Ta2Co (space group I4/mcm) by HSE06 => volume 15.2 Å³/atom; vs lab value: volume = 15.49 Å³/atom (diffraction)
scheelite-type strontium molybdate(VI) by r²SCAN => volume 14.7 Å³/atom; vs lab value: volume = 14.64 Å³/atom (298 K, diffraction)
ordered Rb0.5Li0.5Br (space group #71), -1.5% uniaxial deformation along [100] by r²SCAN => volume 31.3 Å³/atom; vs lab value: unstrained Rb0.5Li0.5Br (Cmcm): volume = 31.56 Å³/atom (diffraction)
CsClF6 (space group #166), -1% uniaxial deformation along [11-20] by r²SCAN (remark: doubtful: two programs disagree under PBEsol) => volume 17.9 Å³/atom
Ca2RuN2 (calcium ruthenium nitride) (space group #139) by PBEsol => volume 15.5 Å³/atom
Al4NAs3 (space group #38) by r²SCAN => volume 19.2 Å³/atom
ordered In0.75Al0.25Sb0.5As0.5 (space group #5), at p = 0.5 GPa by SevenNet-l3i5 (machine-learned potential) => volume 30.9 Å³/atom
spinel magnesium orthogermanate, +2.4% uniaxial deformation along [001] by r²SCAN-L => volume 10.1 Å³/atom; vs lab value: unstrained Mg2GeO4 (Fd-3m): volume = 10.01 Å³/atom (diffraction)
BaFe2Sb2 (barium iron antimonide) (space group #139) by PBEsol (remark: not the ground state) => volume 22.7 Å³/atom
Sn2AsS (space group R-3m) by HSE06 => volume 23.8 Å³/atom
ordered Sn0.5Si2Ge0.5C2 (space group #8) by PET-MAD-S 1.6 (machine-learned potential) => volume 13.0 Å³/atom
HgAu2ZnGa intermetallic (space group #156) by r²SCAN => volume 19.6 Å³/atom